We ran PBE on the (110) zinc-blende ZnS surface (film 7.6 angstroms in thickness) (remark: doubtful: it includes the strain energy of another functional's geometry) and found that its γ_surf is 0.40 J m-2.

We ran LDA+SOC on a sheet of ZrTe2 (P-3m1) (2 layers) and found that its DOS near EF (about ±0.2 eV) is 0.358 states/eV per atom.

We ran r²SCAN+rVV10 on the (010) surface of VW3Si8 (Immm) (7.9 Å film) and found that its WF is 4.57 eV.

We ran PBEsol on tetragonal TiRuRhAl (P4mm, no. 99) and found that its Poisson's ratio (Hill) is 0.289, its speed of sound (longitudinal, polycrystalline) is 6.585 km s⁻¹, its speed of sound (shear waves, polycrystal) is 3.586 km s⁻¹ and its Debye temperature derived from elastic moduli is 497.2 K.

We ran PBEsol on monoclinic SnSiO₄ (P2, no. 3) and found that its unit cell dimension a is 5.744 angstrom, its cell parameter along the b axis is 5.271 angstrom, its length of lattice vector c is 8.400 angstrom and its β (conventional cell) is 98.09 deg.

We ran PBEsol on the (110) cubic Ru₂FePb surface (Fm3̄m, no. 225) (film 11.0 angstroms in thickness) and found that its WF is 4.48 eV.

When the (10-10) surface of C14 Be2Fe (P63/mmc) (7.2 Å film) is calculated with PBEsol, the total magnetic moment per atom is 0.66 μB/atom.

When a neutral C vacancy (site 3 of 3) in Hf8C5 (R-3m) (26-atom cell, C-rich) is calculated with r2SCAN (remark: doubtful: it includes the strain energy of another functional's geometry), the defect formation enthalpy ΔHf is 2.54 eV.

We ran PBEsol on orthorhombic SnSi₂ (Imma, no. 74) (remark: doubtful) and found that its DOS near EF (about ±0.2 eV) is 0.117 states/eV per atom.

When a freestanding sheet of 2H-MoTe₂ (2 ML) is calculated with rev-vdW-DF2, the E_vac − E_VBM is 5.07 eV. As measured, MoTe2 (P63/mmc) has an ionisation energy of 4.9 eV ((0001) face, photoemission).

We ran LDA on hexagonal CdTe and found that its calculated minimum direct energy gap is 0.522 eV. Measurements on CdTe (wurtzite, P63mc) find a band gap of 1.53 eV (nanostructure, micro-photoluminescence).

When B substituting for C (site 1 of 2) in TaC (P63mc) (1 in 16) is calculated with PBE, the DOS near EF (about ±0.4 eV) is 0.368 states/eV per atom.

When orthorhombic Zn₂SnO₄ (Pbam, no. 55) is calculated with SevenNet-l3i5 (machine-learned potential), the E_f is -1.49 eV per atom.

When orthorhombic InGa₂P₃ (Cmc2₁, no. 36) is calculated with PET-MAD-S 1.6 (machine-learned potential), the volume per atom is 22.0 A^3/atom.

When a freestanding sheet of Mo₃Se₂S₄ is calculated with GFN1-xTB (tight binding), the average in-plane Young's modulus Y2D is 77.77 N/m.

When the (0001) rhombohedral In₂S₃ surface (R3̄c, no. 167) (film 11.7 angstroms in thickness) is calculated with LDA (remark: doubtful: it includes the strain energy of another functional's geometry), the γ_surf is 0.29 J m-2.

When the (010) orthorhombic TaNb surface (Cmme, no. 67) (film 4.7 angstroms in thickness) is calculated with PBE, the calculated band gap Eg is 0.00 eV.

We ran PBE+D3(BJ) on a sheet of VNbSe4 (P2/m) (2 layers) (remark: doubtful: the k-mesh, or the interpolation on it, may be too coarse) and found that its DOS near EF (about ±0.2 eV) is 0.526 states/eV per atom and its spin polarization near the Fermi level is 5.19 %.

When a neutral Si vacancy (6-fold site) in Ge3Si3N8 (Imm2) (28-atom cell) is calculated with r2SCAN, the calculated largest energy gap near the Fermi level is 2.151 eV and the calculated gap between the highest occupied and lowest unoccupied levels is 2.151 eV.

We ran PBE on neutral Mg_Cd in trigonal MgCdS₂ (P3m1, no. 156) (36 atoms/cell) and found that its mean outward displacement of first-shell atoms from the defect site is -0.087 angstrom and its largest host-atom relaxation distance is 0.097 angstrom.

When Na2SnBi5 (I4/mmm) is calculated with PBEsol, the E_f is -0.14 eV per atom.

We ran PBE on a neutral Ba vacancy in rock-salt BaTe (Fm-3m) (32-atom cell) and found that its mean outward displacement of first-shell atoms from the defect site is 0.097 angstrom and its largest host-atom relaxation distance is 0.097 angstrom.

We ran PBEsol on neutral Oᵢ in monoclinic HfO₂ (supercell size: 24 atoms, chemical potential limit: Hf-rich) (remark: doubtful: it includes the strain energy of another functional's geometry) and found that its defect formation enthalpy ΔHf is 6.93 eV.

When the (010) orthorhombic In₂GaAs₂Sb surface (Imm2, no. 44) (film 19.3 angstroms in thickness) is calculated with LDA, the CBM depth below vacuum is 4.42 eV.

When the (001) tetragonal RuIn₃ surface (P4₂/mnm, no. 136) (film 7.2 angstroms in thickness) is calculated with PBE (remark: doubtful: it includes the strain energy of another functional's geometry), the γ_surf is 1.28 J m-2.

When the (001) B27 TiSi surface (film 9.9 angstroms in thickness) is calculated with RPBE, the WF is 3.97 eV.

When trigonal Tl₂TiF₆ (P3̄m1, no. 164) is calculated with PBE, the bulk elastic modulus is 24 GPa.

We ran HSE06 on a freestanding sheet of SnAsSe₃ and found that its CBM depth below vacuum is 4.26 eV.

When the (010) surface of InAl2GaAs3Sb (Cm) (8.3 Å film) is calculated with PBEsol, the CBM depth below vacuum is 4.11 eV.

When neutral V_Sn in trigonal SnGe₁₃Si₂ (P3m1, no. 156) (64 atoms/cell) is calculated with HSE06 (remark: doubtful: the moment doesn't fit the electron count, so bands are partly filled on this k-mesh), the calculated gap between the highest occupied and lowest unoccupied levels is 0.000 eV, the net magnetic moment of the simulation cell (spin only) is 1 μ_B and the maximum local spin moment is 0.062 μ_B.

When the (010) monoclinic LuTaO₄ surface (Pc, no. 7) (film 10.2 angstroms in thickness) is calculated with PBE, the CBM depth below vacuum is 2.43 eV.

When a sheet of BiSb3Se2Te4 is calculated with PBE, the unit cell dimension a is 4.255 angstrom, the cell parameter along the b axis is 7.383 angstrom, the average nearest-neighbor distance ⟨dNN⟩ is 3.002 angstrom, the thickness between the outermost atoms is 7.170 angstrom and the average bond length from Sb to its 6 closest atoms is 3.027 angstrom.